DFT results

crystal & symmetry & measured & theory & mean atomic volume [Å3/atom] \\
\hline
KLiTmF5 & P21/c & - & r2SCAN meta-GGA & 13 \\
PtSnTe & Pca21 & - & r2SCAN meta-GGA & 23 \\
fluorite-type niobium dihydride & Fm-3m & volume 7.92 Å³/atom (diffraction) & r2SCAN meta-GGA & 8 \\
LiCl·H2O & Cmcm & volume 11.26 Å³/atom (173 K, diffraction) & r2SCAN meta-GGA & 11 \\
MgZn3S4 & P-43m & - & r2SCAN meta-GGA & 20 \\
KCuHfS3 & Cmcm & - & r2SCAN meta-GGA & 21 \\
6R-tantalum disulfide & R3m & TaS2 (Fmm2): volume 35.06 Å³/atom (diffraction) & r²SCAN+rVV10 & 19 \\
NaCr3O8 & C2/m & - & r²SCAN+U & 13 \\
ordered Cd0.8Zn0.2O & I4 & - & r2SCAN meta-GGA & 12 \\
MnGaRhO6 & P4_2nm & - & r²SCAN+U & 10 \\
orthorhombic NaTaO3 & Pnma & volume 12.54 Å³/atom (diffraction) & r2SCAN meta-GGA & 12 \\
LiCaGaN2 & P2_1/c & - & r2SCAN meta-GGA & 12 \\
laurite (ruthenium disulfide) & - & volume 14.72 Å³/atom (diffraction) & r2SCAN meta-GGA & 15 \\
K2MnS2 & Ibam & volume 27.06 Å³/atom (diffraction) & r²SCAN+rVV10 & 26 \\
KNdSiS4 & P2_1 & - & r²SCAN+rVV10 & 25 \\
LaAg5F8 & I-4m2 & - & r2SCAN meta-GGA & 15 \\